Calculated properties

Compound; Space group; Case; experiment; Functional; Remark; Result
CaCu3Sn4O12; No. 204; substitutional N on the O site, on 1 of 24 sublattice sites; -; r²SCAN; -; "unit-cell parameter a 7.664 Å; average bond length at the dopant site (3 nearest neighbors) 2.006 Å; relative change in mean atomic volume 0.018 %"
Cu2PS4; No. 121; substitutional Sb on the P site, on 1 of 8 sublattice sites; -; r²SCAN; -; "unit-cell parameter a 5.411 Å; lattice parameter c 9.340 Å; average bond length at the dopant site (4 nearest neighbors) 2.366 Å; relative change in mean atomic volume 0.622 %"
CrIr2Rh; Ama2; -; -; r²SCAN; -; "unit-cell parameter a 4.308 Å; cell parameter along the b axis 9.383 Å; lattice parameter c 5.407 Å"
Sc2AsO; No. 166; substitutional Cl on the O site, with 25% chlorine; -; r²SCAN; -; "unit-cell parameter a 3.615 Å; lattice parameter c 17.44 Å; average bond length at the dopant site (6 nearest neighbors) 2.589 Å; relative change in mean atomic volume 6.612 %"
In2AlBSb4; No. 25; substitutional Ga on the In site, on 1 of 8 sublattice sites; -; r²SCAN; -; "unit-cell parameter a 4.283 Å; cell parameter along the b axis 8.609 Å; lattice parameter c 6.204 Å; average bond length at the dopant site (4 nearest neighbors) 2.654 Å; relative change in mean atomic volume -1.317 %"
MnFe4Pt4Ni; No. 99; substitutional Au on the Pt site (site 3 of 4), with 12.5% gold; -; r²SCAN; not the ground state; "unit-cell parameter a 2.737 Å; lattice parameter c 18.29 Å; average bond length at the dopant site (12 nearest neighbors) 2.737 Å; relative change in mean atomic volume 0.755 %"
Co3Ag2Cu3; No. 156; substitutional Pt on the Cu site (site 2 of 3), with 16.7% platinum; -; r²SCAN; -; "unit-cell parameter a 2.652 Å; lattice parameter c 17.27 Å; average bond length at the dopant site (12 nearest neighbors) 2.659 Å; relative change in mean atomic volume 2.082 %"
Ca4MgAu; No. 216; -; -; r²SCAN; -; unit-cell parameter a 14.63 Å
ScZnCrO4; No. 74; -; -; PBEsol; -; "unit-cell parameter a 5.862 Å; cell parameter along the b axis 6.121 Å; lattice parameter c 8.465 Å"
V5RhPt4; P4/mmm; Zn substituting for Pt (site 1 of 2), 25% Zn; -; r²SCAN; -; "unit-cell parameter a 2.687 Å; lattice parameter c 19.07 Å; average bond length at the dopant site (12 nearest neighbors) 2.678 Å; relative change in mean atomic volume -0.797 %"
In3GaP2Sb2; No. 6; -; -; r²SCAN; -; "unit-cell parameter a 7.489 Å; cell parameter along the b axis 4.321 Å; lattice parameter c 7.564 Å"
Ca2BiSbO6; No. 146; substitutional Hf on the Bi site, on 1 of 4 sublattice sites; -; r²SCAN; -; "unit-cell parameter a 5.723 Å; lattice parameter c 14.77 Å; average bond length at the dopant site (6 nearest neighbors) 2.135 Å; relative change in mean atomic volume -1.770 %"
Nb4O5; P42/nmc; Ti substituting for Nb, 1 in 16; -; r²SCAN; -; "unit-cell parameter a 6.643 Å; lattice parameter c 4.818 Å; average bond length at the dopant site (5 nearest neighbors) 2.052 Å; relative change in mean atomic volume -0.379 %"
Fe7Ir; I4/mmm; -; -; r²SCAN; -; "unit-cell parameter a 4.118 Å; lattice parameter c 11.55 Å"
Mn4AlGe; Pmc21; Sn substituting for Al, 1 in 4; -; r²SCAN; doubtful: the cells may differ in a second way, such as a distortion that only some of them made, so their differences needn't come from the stated change; "unit-cell parameter a 4.235 Å; cell parameter along the b axis 8.128 Å; lattice parameter c 5.124 Å; relative change in mean atomic volume 5.511 %"
Al4Hf2ZrC6; R-3m; Sn substituting for Al (site 1 of 2), 1 in 16; -; r²SCAN; -; "unit-cell parameter a 3.328 Å; lattice parameter c 49.32 Å; average bond length at the dopant site (4 nearest neighbors) 2.175 Å; relative change in mean atomic volume 1.061 %"
NiAu; -; (001) slab, thickness ≈ 14 Å; -; PBEsol; -; "unit-cell parameter a 2.818 Å; average nearest-neighbor distance 2.508 Å; out-of-plane distance between the outermost atoms 11.65 Å"
CoAl3; No. 136; -; -; r²SCAN; -; "unit-cell parameter a 6.216 Å; lattice parameter c 6.192 Å; theoretical density 3.883 g/cc; average nearest-neighbor distance 2.345 Å; min. internuclear distance 2.337 Å"
SrZnIn3; No. 42; -; -; r²SCAN; -; "unit-cell parameter a 6.541 Å; cell parameter along the b axis 6.543 Å; lattice parameter c 12.12 Å; theoretical density 6.371 g/cc; average nearest-neighbor distance 2.868 Å; mean nearest-neighbour distance of In 2.733 Å"
YMnGe; Pnma; -; a = 7.043, b = 4.107, c = 8.17 Å (diffraction, on the paper's own axes); r²SCAN; -; "unit-cell parameter a 7.050 Å; cell parameter along the b axis 4.147 Å; lattice parameter c 8.200 Å"
Tl2ZnF4; No. 139; -; a = 4.105, c = 14.1 Å (K2NiF4 type); HSE06; -; "unit-cell parameter a 4.147 Å; lattice parameter c 14.25 Å; theoretical density 7.452 g/cc; average nearest-neighbor distance 2.286 Å; min. internuclear distance 1.996 Å"
GeSi6C; No. 25; -; -; r²SCAN; -; "unit-cell parameter a 3.669 Å; cell parameter along the b axis 3.671 Å; lattice parameter c 10.47 Å"
Zr2Ti3Ir; No. 166; substitutional Ta on the Zr site, on 1 of 8 sublattice sites; -; r²SCAN; -; "unit-cell parameter a 5.556 Å; lattice parameter c 12.19 Å; average bond length at the dopant site (16 nearest neighbors) 3.150 Å; relative change in mean atomic volume -1.171 %"
HfZr3Co4; No. 47; -; -; r²SCAN; -; "unit-cell parameter a 3.144 Å; cell parameter along the b axis 4.452 Å; lattice parameter c 8.965 Å"
Zr10Si7; No. 162; substitutional Ti on the Zr site (site 1 of 3), on 1 of 30 sublattice sites; -; r²SCAN; -; "unit-cell parameter a 8.088 Å; lattice parameter c 5.645 Å; average bond length at the dopant site (8 nearest neighbors) 2.802 Å; relative change in mean atomic volume -0.683 %"
NaAg3HfS4; No. 215; -; -; r²SCAN; -; unit-cell parameter a 6.107 Å
RuC4O4; No. 72; substitutional B on the C site (site 1 of 2), on 1 of 16 sublattice sites; -; r²SCAN+rVV10; -; "unit-cell parameter a 6.851 Å; cell parameter along the b axis 13.91 Å; lattice parameter c 5.744 Å; mean nearest-neighbor distance dNN of the dopant site 1.223 Å; relative change in mean atomic volume 0.475 %"
Sr4Bi2Sb; No. 122; -; -; r²SCAN; -; "unit-cell parameter a 10.09 Å; lattice parameter c 10.15 Å"
monoclinic WO3; No. 14; substitutional Mg on the W site (site 1 of 2), on 1 of 8 sublattice sites; -; PBEsol; -; "unit-cell parameter a 7.660 Å; cell parameter along the b axis 7.673 Å; lattice parameter c 10.85 Å; average bond length at the dopant site (6 nearest neighbors) 2.008 Å; relative change in mean atomic volume 2.874 %"
NpSi3; No. 123; substitutional Sr on the Np site, on 1 of 8 sublattice sites; -; PBEsol; -; "unit-cell parameter a 3.999 Å; lattice parameter c 3.961 Å; average bond length at the dopant site (12 nearest neighbors) 2.867 Å; relative change in mean atomic volume 1.982 %"
MgAu2Bi; P4/mmm; -; -; r²SCAN; -; "unit-cell parameter a 3.448 Å; lattice parameter c 7.017 Å; theoretical density 12.48 g/cc; average nearest-neighbor distance 2.920 Å; min. internuclear distance 2.824 Å"
In3Ga3Al2As8; No. 8; substitutional Er on the Al site (site 1 of 2), on 1 of 6 sublattice sites; -; PBEsol; -; "unit-cell parameter a 7.176 Å; cell parameter along the b axis 4.143 Å; lattice parameter c 27.15 Å; average bond length at the dopant site (4 nearest neighbors) 2.753 Å; relative change in mean atomic volume 1.533 %"